Computed values

Q: What does PBE0@PBE give for the (110) surface of InGaN2 [I-42d] (3.4 Å film)?
A: The computed smallest direct gap is 3.349 eV.
In the lab, In0.5Ga0.5N (alloy, wurtzite, P63mc) shows a band gap of 1.75 eV (film, 295 K, optical absorption).

Q: What does r2SCAN give for the (001) surface plane of silicon (Si) (13.7 Å film with H-terminated surfaces)?
A: The electron affinity is 3.83 eV.

Task: estimate the PBEsol result for Rh2O3(II)-type indium oxide (100) (slab thickness = 4.0 Å).
Answer: electron affinity 5.12 eV
When In2O3 (Ia-3) is measured, the electron affinity is 4.3 eV.

Task: estimate the MACE-MPA-0 (machine-learned potential) result for Si₂GeN₄ (010) [P2₁/m] (slab thickness = 7.5 Å).
Answer: surface energy 2.29 J/m²